DFT results

Formula	Space group	Case	Method	Result	lab value
Nb2S5	C2/m	-	SevenNet-l3i5 (machine-learned potential)	isotropic shear modulus μ (Hill approximation) 7.89 GPa; Hill Young's modulus EH 21.58 GPa	-
anti-Ruddlesden–Popper As2Ba4O	-	-	DFT-PBEsol	isotropic shear modulus μ (Hill approximation) 23.20 GPa; Hill Young's modulus EH 59.01 GPa; elastic constant C11 91.42 GPa; elastic constant C12 17.97 GPa; elastic constant C13 22.90 GPa	-
GeSi4C5	P3m1	on the lattice of SnSi4C5	DFT-PBE	isotropic shear modulus μ (Hill approximation) 161.7 GPa; Hill Young's modulus EH 358.6 GPa; elastic constant C11 393.4 GPa; elastic constant C12 52.78 GPa; elastic constant C13 16.29 GPa	-
N4Zr3	I-43d, No. 220	-	MACE-MPA-0 (machine-learned potential)	isotropic shear modulus μ (Hill approximation) 9.93 GPa; Hill Young's modulus EH 28.36 GPa; elastic constant C11 66.62 GPa; elastic constant C12 64.03 GPa; elastic constant C44 27.23 GPa; Poisson's ratio (Voigt–Reuss–Hill average) 0.427	N4Zr3 (Pnma): Young's modulus 171.5 GPa (film, mean of five paired hardness and modulus readings)